Computed values

Q: What does DFT-PBEsol give for Ni substituting for Ta in M-type GdTaO4 in C2/c (1 in 4)?
A: The net spin moment of the cell is 29 μB and the largest spin moment on one atom is 6.867 μB.

Task: estimate the SOGGA11-X result for Sr₄Sn₂Sb₃P in Cm.
Answer: calculated band gap 1.47 eV

Task: estimate the DFT-HSE06 result for a gold dopant on a cobalt site (AuCo) in SrCo₂Al₉ in P6/mmm (substituted fraction x = 1/4).
Answer: density of states within about 0.4 eV of the Fermi level 0.203 states/eV per atom

Task: estimate the HISS+SOC result for the (10-10) surface plane of TaMoAs₂ in P-3m1 (11.5 Å thick layer).
Answer: density of states within about 0.2 eV of the Fermi level 0.372 states/eV per atom

Q: What does r2SCAN+SOC give for the (100) surface plane of Ag₃Br₂Cl₂ in P-1 (7.8 Å thick layer)?
A: The electron affinity is 6.31 eV.

Task: estimate the r2SCAN+SOC result for a neutral carbon-site vacancy (v_C) (next to 6 Ta) in V₂HfTa₂C₅ in R3m (supercell size: 40 atoms, reference: pure elements).
Answer: formation energy 0.73 eV

Q: What does optB88-vdW give for Ta₄ZnC₂P in P-6m2?
A: The density of states within about 0.4 eV of the Fermi level is 0.314 states/eV per atom.

Task: estimate the rev-vdW-DF2 result for the (100) surface plane of Hf₃Zr₂Mn in Cmmm (4.9 Å thick layer) (remark: doubtful: it includes the strain energy of another functional's geometry).
Answer: surface energy 1.67 J/m2

Task: estimate the HSE06+D3 result for a neutral H vacancy (site 2 of 2) in LiH3O2 in C2/m (48-atom cell) (remark: doubtful: two programs disagree under rVV10).
Answer: largest spin moment on one atom 0.599 μB

Task: estimate the r2SCANh result for AlB₃P₄ in R3m (remark: doubtful).
Answer: calculated widest gap near the Fermi level 0.641 eV and calculated gap between filled and empty levels 0.641 eV

Task: estimate the DFT (LDA) result for CoNi₄ in I4/m.
Answer: magnetic moment 0.82 μB/atom

Q: What does DFT-PBEsol give for a freestanding sheet of Mo₂SeTe₃ in C2/m (1-layer)?
A: The calculated smallest direct gap is 1.155 eV.

As measured, undoped SnS (orthorhombic, Pnma) has a band gap of 1.11 eV (single crystal, 77 K, indirect, optical absorption).
Q: What does DFT-HSE06 give for a calcium dopant on a tin site (CaSn) in alpha-SnS in Pnma (substituted fraction x = 1/16)?
A: The calculated widest gap near the Fermi level is 1.379 eV and the calculated gap between filled and empty levels is 1.379 eV.

Q: What does TASK give for the (010) surface of FeSeS in P21/c (8.3 Å film)?
A: The electron affinity is 4.13 eV.

Q: What does MACE-MPA-0 (machine-learned potential) give for a copper dopant on a nickel site (CuNi) in HfNi₂As₂ in P-3m1 (substituted fraction x = 1/12)?
A: The substitution energy is 0.61 eV.

Q: What does DFT-HSE06 give for Au substituting for Ge in beta-Ge3N4 in P63/m (1 in 18)?
A: The substitution energy is 7.75 eV.

Task: estimate the DFT-HSE06 result for the (110) surface plane of NbNiAl₂ in P4/mmm (4.0 Å thick layer) (remark: doubtful).
Answer: density of states within about 0.2 eV of the Fermi level 0.275 states/eV per atom

Task: estimate the MACE-MPA-0 (machine-learned potential) result for the (110) surface plane of FeNi₅ in P4/mmm (3.5 Å thick layer).
Answer: surface energy 2.16 J/m2

Q: What does DFT (LDA) give for the (11-20) surface plane of CaMgAu₂ in R-3m (11.6 Å thick layer)?
A: The work function is 3.84 eV.

Task: estimate the mBEEF result for a neutral Ir vacancy in Mg5IrPt4 in P4/mmm (40-atom cell, from the pure elements) (remark: doubtful: it includes the strain energy of another functional's geometry).
Answer: formation energy 0.46 eV

Q: What does DFT-r2SCAN give for the (001) surface plane of MgIrO₄ in P2₁/c (7.5 Å thick layer)?
A: The surface energy is 1.41 J/m2.

Q: What does PET-OMAD-S (machine-learned potential) give for the (110) surface of WMoAl2 in P4mm (4.6 Å film)?
A: The surface energy is 2.10 J/m2.

Task: estimate the DFT-HSE06 result for CaMg2Cu4 in I4/mmm (remark: doubtful: it includes the strain energy of another functional's geometry).
Answer: formation energy -0.07 eV/atom

Task: estimate the DFT-r2SCAN result for the (10-10) surface of La3Rh2PtSn3 in P-62m (6.5 Å film).
Answer: surface energy 1.10 J/m2

Experiment gives V3Rh5 (Amm2) a = 4.32, b = 5.42, c = 9.276 Å (on the paper's own axes).
Task: estimate the DFT-r2SCAN result for V₃Rh₅ in Amm2.
Answer: density 10.32 g/cm³, mean distance to the nearest neighbour 2.616 Å, lattice constant a 4.290 Å, lattice constant b 5.395 Å, lattice constant c 9.274 Å and mean distance from V to its 12 nearest neighbours 2.666 Å

Task: estimate the DFT-PBEsol result for La₄YSe₅ in I4/m.
Answer: elastic constant C33 195.4 GPa, elastic constant C44 15.04 GPa, Poisson's ratio (Hill average) 0.313, longitudinal speed of sound in a polycrystal 4.359 km/s, transverse speed of sound in a polycrystal 2.273 km/s and elastic Debye temperature 254.2 K

Task: estimate the DFT-PBEsol result for a (001)-oriented slab of TaPt₂ (~8 Å slab cut parallel to {11-20} of the hexagonal parent structure, with Al occupying the outermost Ta sites).
Answer: mean distance to the nearest neighbour 2.574 Å, height between the outermost atoms 6.904 Å and distance from a replaced site to the nearest atom of the rest of the film 2.560 Å

Q: What does DFT-PBEsol give for Sc₁₀SbAs₇Se₂ in Pm?
A: The volume is 20.2 Å³/atom.

Q: What does HISS give for a neutral yttrium interstitial (Yᵢ) in Mg₃Y₃PdCuAl in P3 (cell size N_atoms = 27)?
A: The density of states within about 0.4 eV of the Fermi level is 0.477 states/eV per atom.

Task: estimate the DFT-r2SCAN result for HfPd4Zn5 in P4/mmm.
Answer: volume 14.7 Å³/atom

Q: What does mBEEF give for a neutral selenium-site vacancy (VSe) (site 4 of 5) in Ti₂Sn₂SSe₇ in P1 (supercell size: 36 atoms, reference: pure elements) (remark: doubtful: it includes the strain energy of another functional's geometry)?
A: The formation energy is 0.23 eV.

Task: estimate the rVV10 result for a sheet of Ta2W2MoS10 in Cm (1 layer).
Answer: ionization potential 5.90 eV